| compound | symmetry | system | functional | remark | top zone-centre optical mode [cm⁻¹] | experimental value |
|---|---|---|---|---|---|---|
| MgZnO2 | P4/mmm | - | rigid-ion Morse (force field) | without LO-TO splitting | 661 | - |
| L10 PtZn | P4/mmm | -0.5% biaxial strain in the (001) plane | SevenNet-l3i5 (machine-learned potential) | without LO-TO splitting | 186 | - |
| AlGa3N2P2 | No. 35 | - | PBEsol | without LO-TO splitting | 550 | - |
| ordered Ge0.25Si0.75 | No. 156 | - | PBE | without LO-TO splitting | 481 | Ge0.25Si0.75 (diamond-type random alloy, Fd-3m): highest zone-centre phonon 502 cm⁻¹ (film, 300 K, Raman scattering) |
| AlGaO3 | No. 161 | under uniaxial strain of -2% in the [0001] direction | PBE | without LO-TO splitting | 698 | - |
| AlH4Na | No. 88 | - | PET-MAD-S 1.6 (machine-learned potential) | without LO-TO splitting | 1830 | highest zone-centre phonon 1762 cm⁻¹ (Raman) |
| ordered In0.5Ga0.5P | No. 156 | biaxially strained by +1.5% in the (0001) plane | PET-OMat-S+D3(BJ) (machine-learned potential) | without LO-TO splitting | 361 | unstrained In0.5Ga0.5P (alloy, F-43m): highest zone-centre phonon 372 cm⁻¹ (infrared transmission) |
| LuO6Sc2Y | No. 155 | - | SevenNet-l3i5+D3(BJ) (machine-learned potential) | without LO-TO splitting | 687 | - |
| dhcp Pd | - | biaxially strained by +3% in the (0001) plane | GFN1-xTB (tight binding) | without LO-TO splitting | 197 | - |
| WC-type CCr | No. 187 | biaxially strained by -1% in the (0001) plane | PBE | without LO-TO splitting | 617 | - |
| CuAu-ordered Al0.5Ga0.5As | - | - | PET-OMAD-S (machine-learned potential) | without LO-TO splitting | 357 | - |
| C15 Al2Sc | No. 227 | at 10 GPa | PET-OMAD-S (machine-learned potential) | without LO-TO splitting | 549 | - |
| O9Pb3SnTi2 | No. 65 | - | SevenNet-l3i5+D3(BJ) (machine-learned potential) | without LO-TO splitting | 760 | - |
| BaTe2 | No. 140 | (001) biaxial strain, ε_∥ = +2%, ε_⊥ = 0 | PBE | without LO-TO splitting | 164 | - |
| InN | - | biaxially strained by +1% in the (0001) plane | PBE+D3 | without LO-TO splitting | 534 | InN (F-43m): highest zone-centre phonon 457 cm⁻¹ (film, Raman scattering) |
| AuRb | No. 221 | - | PET-OMat-S (machine-learned potential) | without LO-TO splitting | 60 | - |